{"compound": "Hf1 Se2 Si2 Zr1", "space_group": "Imma, #74", "method": "PET-OMAD-S+D3(BJ) (machine-learned potential)", "polycrystalline transverse sound velocity [km/s]": 3.296, "elastic-constant Debye temperature TD [K]": 421.6}
{"compound": "NaCl-type BaTe", "system": "(110) facet, d_slab = 4.9 Å", "experiment": "BaTe (cubic, Fm-3m): ionisation energy 4.8 eV (298 K, photoelectric threshold)", "method": "HSEsol", "ionisation energy [eV]": 4.95}
{"compound": "As1 Ga1 In1 P1", "space_group": "P3m1, #156", "system": "(11-20) facet, d_slab = 6.2 Å", "method": "PBE0@PBE", "calculated direct gap Eg,dir [eV]": 2.637}
{"compound": "W3MoO12", "space_group": "P4", "system": "neutral W vacancy (site 3 of 3), 32-atom cell", "method": "PBE", "largest local spin magnetic moment μ_spin [Bohr magnetons]": 0.277}
{"compound": "Hg2 Mg2 S3 Se1", "space_group": "P3m1, #156", "system": "substitutional aluminum on the mercury site (Al_Hg) (site 1 of 2), with 12.5% aluminum", "method": "PBEsol", "calculated maximum gap around the Fermi energy [eV]": 0.560, "calculated energy separation between the highest filled and lowest empty states [eV]": 0.000}
{"compound": "Nb1 Si6 W2", "space_group": "C2/m, #12", "system": "(100) facet, d_slab = 4.0 Å", "method": "PBE", "electronic density of states near the Fermi level (within about 0.2 eV) [states/eV per atom]": 0.940}
{"compound": "Ga2 In2 Se3 Te1", "space_group": "P3m1, #156", "system": "substitutional sulfur on the selenium site (S_Se) (site 1 of 3), sublattice concentration 1/12", "method": "MACE-MPA-0+D3(BJ) (machine-learned potential)", "substitution energy [eV]": -0.13}
{"compound": "Nb1 O8 Rb3", "space_group": "I-42m, #121", "system": "substitutional nitrogen on the oxygen site (N_O) (site 1 of 2), sublattice concentration 1/16", "method": "r2SCAN", "lattice parameter along the a axis [Å]": 7.123, "c-axis lattice parameter [Å]": 7.993, "average nearest-neighbor distance at the doped site [Å]": 1.376, "ΔV/V (per-atom volumes) [%]": 1.031}
{"compound": "CdCl2-type MgCl2", "system": "2D form, 1L", "method": "GLLB-SC", "reciprocal of the direction-averaged inverse hole effective mass [m0]": 1.062}
{"compound": "La1 O8 Sc1 Ta2", "space_group": "C222, #21", "method": "AM05", "remark": "doubtful", "me* [m0]": 0.46}
{"compound": "Nb1 Re1 S8 W2", "system": "2D form", "method": "HSEsol", "conduction band minimum below the vacuum level [eV]": 4.03}
{"compound": "Mo1 Si1 Zr1", "space_group": "Fmmm, #69", "system": "(110) facet, d_slab = 8.8 Å", "method": "PET-OMat-S (machine-learned potential)", "surface energy per unit area [J/m^2]": 2.07}
{"compound": "Ta2 V1 W3", "space_group": "Cmmm, #65", "method": "PET-MAD-S 1.6 (machine-learned potential)", "formation energy per atom [eV per atom]": -0.08}
{"compound": "Cd3 Hg1 Te5 Zn1", "space_group": "R3m, #160", "method": "PBE", "bulk elastic modulus [GPa]": 36}
{"compound": "fcc Ru", "experiment": "Ru (P63/mmc): product of resistivity and mean free path 5.06 10⁻¹⁶ Ω m² (film, by Fuchs' model, Fuchs-Sondheimer fit of resistivity against thickness)", "method": "PBEsol", "electronic density of states near the Fermi level (within about 0.4 eV) [states/eV per atom]": 1.061, "directionally averaged bare plasma frequency [eV]": 10.67, "⟨ρλ⟩ (orientational average) [10⁻¹⁶ Ω m²]": 3.490}
{"compound": "alpha-GeSe", "space_group": "Pnma, #62", "system": "2D form, 4-layer slab", "experiment": "GeSe (Pnma): band gap 1.26 eV (nanostructure, 4 layers, diffuse reflectance)", "method": "HSE06@PBE", "calculated energy band gap [eV]": 1.32}
{"compound": "Pb4 S3 Se1", "space_group": "R-3m, #166", "system": "(10-10) facet, d_slab = 6.2 Å", "method": "SCAN", "remark": "doubtful: it includes the strain energy of another functional's geometry", "surface energy per unit area [J/m^2]": 0.46}
{"compound": "WSSe", "space_group": "R3m", "system": "sheet, 1 layer", "method": "RPBE", "reciprocal of the direction-averaged inverse hole effective mass [m0]": 0.470}
{"compound": "F2 Sn1", "space_group": "Fm-3m, #225", "system": "(111) facet, d_slab = 16.7 Å", "method": "LAK", "ionisation energy [eV]": 5.73}
{"compound": "MoAlB MAB phase", "space_group": "Cmcm, #63", "experiment": "a = 3.21, b = 13.98, c = 3.1 Å (polycrystal, XRD, on the paper's own axes), density 6.373 g/cm³", "method": "r2SCAN", "lattice parameter along the a axis [Å]": 3.207, "lattice constant b [Å]": 13.97, "c-axis lattice parameter [Å]": 3.099, "volumetric mass density [g/cc]": 6.401, "avg. NN distance rNN [Å]": 2.156, "minimum interatomic distance [Å]": 1.813}
{"compound": "Mo1 S4 Zr1", "space_group": "Cm, #8", "system": "2D form, 2-layer slab", "method": "PBE+D3(BJ)", "electronic density of states near the Fermi level (within about 0.2 eV) [states/eV per atom]": 0.552}
{"compound": "In6Al2Sb5As3", "space_group": "C2", "method": "MACE-MPA-0 (machine-learned potential)", "formation energy per atom [eV per atom]": -0.18}
{"compound": "Bi2 S3 Sb2 Te3", "system": "2D form", "method": "PW91", "calculated energy band gap [eV]": 0.73}
{"compound": "Nb1 Ta2 Te6", "space_group": "Cm, #8", "method": "PBE", "minimum interatomic distance [Å]": 2.680}
{"compound": "6R-TaS2", "space_group": "R3m, #160", "system": "2D form, 1L", "experiment": "TaS2 (P63/mmc): work function 5.6 eV", "method": "PBE+D3(BJ)", "work function [eV]": 5.05}
{"compound": "Cd1 Hg1 S2", "space_group": "Pmn21, #31", "system": "(100) facet, d_slab = 12.7 Å", "method": "PBE+D3(BJ)", "ionisation energy [eV]": 5.69}
{"compound": "RbW2O6", "space_group": "Fm-3m", "system": "neutral Rb vacancy, 36-atom cell", "method": "PBEsol", "average displacement of first-nearest-neighbor atoms away from the defect site [Å]": -0.020, "max. displacement of host atoms [Å]": 0.033}
{"compound": "Pd1 S1 Se1", "space_group": "P21/c, #14", "system": "substitutional nitrogen on the sulfur site (N_S), sublattice concentration 1/8", "experiment": "undoped Pd1 S1 Se1 (PdS2 type): band gap 0.65 eV", "method": "B3LYP", "calculated maximum gap around the Fermi energy [eV]": 1.001, "calculated energy separation between the highest filled and lowest empty states [eV]": 1.001, "net spin magnetisation per cell [Bohr magnetons]": 1, "largest local spin magnetic moment μ_spin [Bohr magnetons]": 0.383}
{"compound": "Ge5 Si3 Sn2", "space_group": "Cm, #8", "method": "rSCAN", "reciprocal of the direction-averaged inverse hole effective mass [m0]": 0.064}
{"compound": "C1 N2 Nb1 W2", "space_group": "P3m1, #156", "system": "neutral carbon on the nitrogen site (C_N) (next to 3 Nb and 3 W), pure-element reservoirs, 24-atom supercell", "method": "PET-OMat-S (machine-learned potential)", "energy of formation [eV]": 0.53}
{"compound": "rutile-type WO2", "system": "(100) facet, d_slab = 12.5 Å", "method": "PBEsol", "electronic density of states near the Fermi level (within about 0.2 eV) [states/eV per atom]": 0.304}
{"compound": "zinc blende GaSb", "method": "vdW-DF-cx", "V/N [Å3/atom]": 29.5}